Calculated properties

Calculations on CdMg₃SeTe₃ (space group R3m, rhombohedral) (at a pressure of 2 GPa) with r²SCAN+D3(BJ) yield an ε_s of 7.5.
Calculations on Sr3CaS3O (space group Amm2) with DFT-PBEsol yield an ε_s of 14.0.
With DFT (LDA), we obtain for Cs₃RbTe₂ (space group P-4m2, tetragonal) an ε_s of 5.9.
With DFT-r2SCAN, we obtain for SrN₆ (space group Fddd, orthorhombic) an ε_s of 6.1. Experimentally, it has a static permittivity of 8.3.
With DFT-r2SCAN, we obtain for Cs2Cd2SSe2 (space group C2/m) (on the lattice of Rb2Cd2SSe2) an ε_s of 10.2.
Calculations on Mg₃Zn₃S₂Te₃Se (space group Cm, monoclinic) with DFT-PBEsol yield an ε_s of 9.4.
Calculations on Hf3TiO8 (space group C2/m) (-2.4% biaxial strain in the (001) plane, other dimensions held) with DFT-r2SCAN yield an ε_s of 39.2.
Calculations on LaYMo2N6 (space group Amm2) (-2.25% biaxial strain in the (010) plane) with DFT-PBEsol (remark: doubtful) yield an ε_s of 27.7.
With DFT-r2SCAN, we obtain for tetragonal scheelite BiVO4 (space group I41/a) an ε_s of 74.5. Experiment gives BiVO4 (C2/c) a static permittivity of 68 (polycrystal, microwave measurement at 5 GHz).
Calculations on HgP₂ (space group Pna2₁, orthorhombic) (-1.5% uniaxial deformation along [001]) with DFT-r2SCAN yield an ε_s of 15.6.
With DFT-r2SCAN, we obtain for Zn₂PN₃ (space group Cmc2₁, orthorhombic) (-2% biaxial strain parallel to (010)) an ε_s of 10.1.
With DFT-r2SCAN, we obtain for Ga₃AlP₂As₂ (space group P3m1, trigonal) (+0.8% uniaxial deformation along [1-100]) an ε_s of 11.5.